MgZn3O4 (magnesium zinc oxide) in R3m, no. 160 was studied in HSEsol, where its calculated band gap equals 2.7 eV. In experiments on MgZn3O4 (alloy, P63mc), the band gap is 3.83 eV (film, optical absorption). Ge2SnS2Te in P3m1 was studied in PBEsol, where its calculated band gap equals 0.2 eV. antifluorite magnesium germanide was studied in PBEsol (remark: doubtful: the gap is so narrow that the bands may be crossed or inverted), where its calculated band gap equals 0.1 eV. In experiments on it, the band gap is 0.57 eV (0 K, indirect). AlBN2 in R3m, no. 160 (uniaxial strain ε = +0.8% along [0001]) was studied in r2SCAN, where its calculated band gap equals 3.7 eV. Fr2LuAgBr6 (francium lutetium silver bromide) in Fm-3m, no. 225 was studied in TASK, where its calculated band gap equals 4.6 eV. Within PBEsol, AsF4Rb in C2, no. 5 is found to have a calculated band gap of 4.7 eV. Ga3InS2Te2 in P3m1, no. 156 (under an applied pressure of 3 GPa) was studied in PBE0-1/3, where its calculated band gap equals 1.9 eV. NiPdAg2O4 in P2/m (-1% biaxial strain in the (001) plane) was studied in PBE0, where its calculated band gap equals 2.3 eV.